Hg3Zn2Te5 (space group I-4m2), -2.4% uniaxial strain along [001] by BEEF-vdW (remark: doubtful: the differences between the cells may be largely numerical noise or rounding; without LO-TO splitting) → maximum zone-center phonon frequency (no LO-TO splitting) 169 cm⁻¹
BaVBiO₆ (space group #149) by r2SCAN+D3(BJ) (remark: without LO-TO splitting) → maximum zone-center phonon frequency (no LO-TO splitting) 676 cm⁻¹
V2TaSn (space group Cmcm), -2.25% biaxial strain in the (001) plane by HSE (remark: without LO-TO splitting) → maximum zone-center phonon frequency (no LO-TO splitting) 314 cm⁻¹
CsCuF5 (space group C2/m), on the lattice of CsAgF5 by GGA-PBEsol (remark: without LO-TO splitting) → maximum zone-center phonon frequency (no LO-TO splitting) 649 cm⁻¹
WO₂ (space group #225), external pressure of 15 GPa by GGA-PBEsol (remark: without LO-TO splitting) → maximum zone-center phonon frequency (no LO-TO splitting) 595 cm⁻¹
RbCa₂O₆At (space group #148), fixed RbSr₂O₆At cell by r²SCAN (remark: without LO-TO splitting) → maximum zone-center phonon frequency (no LO-TO splitting) 651 cm⁻¹
Pt₃TeS₂Se₃ (space group #8), ε = -3% along [010], all other strain components zero by rVV10 (remark: without LO-TO splitting) → maximum zone-center phonon frequency (no LO-TO splitting) 295 cm⁻¹
GaY₄N₅ (space group #44) by r²SCAN (remark: without LO-TO splitting) → maximum zone-center phonon frequency (no LO-TO splitting) 602 cm⁻¹
ZnIn2SnO6 (space group R3), -2.4% uniaxial strain along [0001] by r²SCAN (remark: without LO-TO splitting) → maximum zone-center phonon frequency (no LO-TO splitting) 642 cm⁻¹
GaBr2I (space group P63/mmc), -0.5% biaxial strain in the (11-20) plane by GGA-PBEsol (remark: without LO-TO splitting) → maximum zone-center phonon frequency (no LO-TO splitting) 202 cm⁻¹
9R-BaRuO₃, uniaxially strained by -0.8% along [0001] by GGA-PBEsol (remark: without LO-TO splitting) → maximum zone-center phonon frequency (no LO-TO splitting) 683 cm⁻¹ [lab value: unstrained BaRuO3 (9-layer polytype, R-3m): highest zone-centre phonon = 625 cm⁻¹ (single crystal, 300 K, Raman scattering)]
AgSnSb (space group #216), uniaxially strained by +2.25% along [001] by GGA-PBEsol (remark: without LO-TO splitting) → maximum zone-center phonon frequency (no LO-TO splitting) 113 cm⁻¹
NiCuIn (space group #216) by PET-OMat-S (machine-learned potential) (remark: without LO-TO splitting) → maximum zone-center phonon frequency (no LO-TO splitting) 209 cm⁻¹
MgAcGeBr (space group #166), external pressure of 1 GPa by rVV10 (remark: without LO-TO splitting) → maximum zone-center phonon frequency (no LO-TO splitting) 263 cm⁻¹
C (space group Fd-3m) by GGA-PBEsol (remark: without LO-TO splitting) → maximum zone-center phonon frequency (no LO-TO splitting) 1306 cm⁻¹ [lab value: highest zone-centre phonon = 1331 cm⁻¹ (diamond, Raman)]
Rb₂PtSe₂ (space group #71), (100)-plane biaxial strain: +2.4% by SOGGA (remark: without LO-TO splitting) → maximum zone-center phonon frequency (no LO-TO splitting) 224 cm⁻¹